Calculated properties

At the GGA-PBEsol level, the (11-20) facet of Nb2Na2Se3S (space group P3m1, #156) (7.0 Å thick) shows an electron affinity of 3.46 eV. At the SG4 level, TiHf4C5 (space group I4/m, #87) shows a density of states within about 0.2 eV of the Fermi level of 0.140 states/eV per atom. At the r²SCAN level, a P_S center in a sheet of VCu2S4 (site fraction 1/16) shows a lattice constant a of 5.204 Å, a height between the outermost atoms of 3.201 Å, a mean distance from the doped site to its 3 nearest neighbours of 2.324 Å and a change in area per atom of -7.103 %. At the rVV10 level, a nanosheet of Mo2S3Se (space group Pmc2_1, #26) (number of layers: 1) (remark: doubtful) shows an ionization energy of 6.12 eV. According to DFT-LDA, a neutral Nb vacancy (site 1 of 2) in TaNb2MoS8 (space group Pmm2) (24-atom cell, from the pure elements) (remark: doubtful: it includes the strain energy of another functional's geometry) has a defect formation energy of 6.03 eV. At the SevenNet-l3i5 (machine-learned potential) level, a neutral Vac_Ni center (site 5 of 5) in SnNi14Mn (space group P4/mmm, #123) (supercell size: 32 atoms, reference: pure elements) shows a defect formation energy of 1.16 eV. According to v2-sregTM, Ga2AlCuNiIr (space group I4mm, #107) has a theoretical band gap of 0.00 eV. According to MACE-MPA-0 (machine-learned potential), a Zn_Ag center in AgAuZr2 (space group I4/mmm, #139) (site fraction 1/8) has a substitution energy of -0.42 eV. According to HSEsol, a nanosheet of Hf3S3Se2Te has a theoretical widest gap near the Fermi level of 0.686 eV and a theoretical gap between filled and empty levels of 0.686 eV. According to r²SCAN, Ga substituting for Mg in MgO (space group Fm-3m) (12.5% Ga) has a theoretical widest gap near the Fermi level of 3.357 eV and a theoretical gap between filled and empty levels of 0.000 eV. As measured, undoped MgO (Fm-3m) has a band gap of 7.8 eV. According to DFT-LDA, the (110) facet of Al8Ru (space group I4/mmm, #139) (11.9 Å thick) has a density of states within about 0.2 eV of the Fermi level of 0.479 states/eV per atom. According to HSEsol, a (110) film of La2AsSb (about 9 Å thick ({100} on the underlying cubic axes)) has a theoretical band gap of 0.00 eV. According to GGA-PBEsol, a (100) thin film of Zn2Y2Ca (thickness ≈ 12 Å, indices referred to the ordered cell, Sc substituted for the outermost Y) has a work function of 3.42 eV. According to HSE, the (101) facet of Al4Ta2Zr (space group I4/mmm, #139) (8.4 Å thick) has a theoretical band gap of 0.00 eV. According to vdW-DF3-opt2, the (110) surface of SrPbSe2 (space group P4/mmm) (9.2 Å film) has an electron affinity of 3.57 eV. At the HSE level, Ni substituting for Zn (4-fold site) in Sr2Zn3InAl4 (space group C222) (1 in 9) shows a density of states within about 0.4 eV of the Fermi level of 0.304 states/eV per atom. At the r²SCAN level, gold (space group Im-3m, #229) shows a volume of 17.6 Å³/atom. As measured, Au (Fm-3m) has a volume of 16.88 Å³/atom (293 K, diffraction). According to HSE, Zr4Fe2Pt2SbAs3 (space group C2) has a volume of 18.3 Å³/atom. At the MACE-MPA-0 (machine-learned potential) level, a neutral Sn vacancy in Hf6MnSn2 (space group P-62m) (27-atom cell, from the pure elements) (remark: doubtful: it relaxed to a cell whose proportions differ from the given one's by over 8%) shows a defect formation energy of 3.00 eV. At the optB88-vdW level, a Zn_Al center (4-fold site) in C2A (space group Fmmm, #69) (site fraction 1/8) (remark: doubtful: the moment doesn't fit the electron count, so bands are partly filled on this k-mesh) shows a net spin moment of the cell of 0.760 μB and a largest spin moment on one atom of 0.089 μB. According to vdW-DF3-opt2, In2Mg (space group C2/c, #15) has a density of states within about 0.4 eV of the Fermi level of 0.400 states/eV per atom. According to GGA-PBEsol, a Ga_Cd center (site 2 of 5) in Zn3Cd5S8 (space group P3m1, #156) (site fraction 1/15) has a substitution energy of 0.68 eV. According to SOGGA, a Sn_Po center in TiPo (space group P6_3/mmc, #194) (site fraction 1/18) (remark: doubtful: the cells may differ in a second way, such as a distortion that only some of them made, so their differences needn't come from the stated change) has a density of states within about 0.4 eV of the Fermi level of 1.136 states/eV per atom. According to r²SCAN, the (110) facet of Co4FeGe (space group C2/m, #12) (12.6 Å thick) has a work function of 4.25 eV. At the BEEF-vdW level, a (110) film of Sr3CaZn2 (about 8 Å thick, with Ba for the outermost Ca) shows a work function of 2.81 eV. At the DFT-LDA level, a Sb_Te center in Sc2Se2Te (space group Immm, #71) (site fraction 1/9) (remark: doubtful: the moment doesn't fit the electron count, so bands are partly filled on this k-mesh) shows a net spin moment of the cell of 0.750 μB and a largest spin moment on one atom of 0.226 μB. According to HSE12s, the (101) facet of Ti6C2N (space group P4_2/mnm, #136) (8.7 Å thick) (remark: doubtful: it includes the strain energy of another functional's geometry) has a surface energy of 3.15 J/m2. At the r²SCAN level, the (001) facet of ZnMgO2 (space group I4_1/amd, #141) (8.5 Å thick) shows a surface energy of 0.94 J/m2. At the mBEEF level, a Ca_Ti center in Cr2Ti (space group Fd-3m, #227) (site fraction 1/8) shows a substitution energy of 4.51 eV. At the HLE17 level, Bi substituting for Ir in NbIr (space group P4/mmm) (1 in 16) shows a density of states within about 0.4 eV of the Fermi level of 0.810 states/eV per atom. According to GGA-PBEsol, the (100) facet of CaBaSb (space group P4/nmm, #129) (7.4 Å thick) has a surface energy of 0.52 J/m2. At the r²SCAN level, a Pt_P center in CuPN2 (space group I-42d, #122) (Pt doping level: 6.25%) shows a lattice constant a of 4.468 Å, a lattice constant c of 7.816 Å, a mean distance from the doped site to its 4 nearest neighbours of 2.002 Å and a change in volume per atom of 1.954 %.